beta-cristobalite-type GeO2 (I-42d); rev-vdW-DF2; theoretical lowest direct band-gap energy E_dir 3.800 eV [experiment: GeO2 (rutile, P42/mnm): band gap 4.68 eV]
Mg2AgRh (Fm-3m); GGA-PBEsol; heat of formation -0.34 eV atom⁻¹
TaMo (Pm-3m); r²SCAN; heat of formation -0.20 eV atom⁻¹
B2 TiRu (Pm-3m); GGA-PBE; electronic DOS in a window of about ±0.2 eV centered on the Fermi energy 0.267 states/eV per atom; average Fermi velocity 6.426 10⁵ m/s
Zr2N2S (P-3m1); B3LYP; theoretical lowest direct band-gap energy E_dir 3.098 eV
rhombohedral Al4C3 (R-3m), ε_[0001] = +0.8%, uniaxial; GGA-PBEsol; atomic volume 11.5 Å³ per atom [experiment: unstrained Al4C3 (R-3m): volume 11.42 Å³/atom (diffraction)]
SrGaSiH (P3m1), +2.4% biaxial strain in the (0001) plane; GGA-PBE; theoretical E_g 0.24 eV
ZnTe, ε_biax = -1% in the (110) plane; RPBE; m_e* 0.10 m₀ [experiment: unstrained ZnTe (cubic, F-43m): electron mass 0.122 m_e]
C (Fd-3m); DFT-LDA; Hill shear modulus 543.8 GPa; E_VRH 1173 GPa; elastic stiffness coefficient c11 1100 GPa; elastic stiffness coefficient c12 145.2 GPa; elastic stiffness coefficient c44 593.0 GPa; maximum phonon frequency at Γ (simulation cell) 1322 1/cm [experiment: shear modulus 532.6 GPa (diamond, single crystal, GHz-ultrasonic interferometry), Young's modulus 1200 GPa (diamond, approximate value), C11 1076 GPa (diamond, single crystal, 293 K, ultrasonic), C12 125 GPa (diamond, 300 K), C44 550 GPa (diamond)]
AgCuSn2 (P3m1); SevenNet-0 (machine-learned potential); lowest optical-branch frequency at the BZ center (negative for an imaginary mode) 26.61 1/cm
CsCl-type LiAg; GGA-PBE; atomic volume 16.0 Å³ per atom [experiment: volume 15.90 Å³/atom (diffraction)]
diamond-cubic Ge (Fd-3m); GGA-PBEsol; mass density 5.281 g/cc; ⟨d_NN⟩ 2.457 Å; a-axis length 5.674 Å; average Ge-site bond length (4 nearest neighbors) 2.457 Å [experiment: density 5.323 g/cm³ (diamond cubic, 293 K), a = 5.657 Å (diamond cubic (cF8-C), secondary phase in Er-Li-Ge alloy, powder X-ray diffraction)]
antiperovskite Ca3NBi; PET-OMAD-S (machine-learned potential); bulk elastic modulus 59 GPa
BiGaN2 (P-4m2); PET-MAD-S 1.6 (machine-learned potential) (remark: doubtful: the cell is unstable against strain in DFT); elastic stiffness coefficient c11 177.1 GPa; elastic stiffness coefficient c12 60.53 GPa; elastic stiffness coefficient c13 102.7 GPa; elastic stiffness coefficient c33 186.9 GPa; elastic stiffness coefficient c44 -123.5 GPa
IrCu (P-6m2); PET-MAD-S 1.6 (machine-learned potential); bulk elastic modulus 222 GPa
AgIn3 (P-6m2); optB88-vdW; atomic volume 25.1 Å³ per atom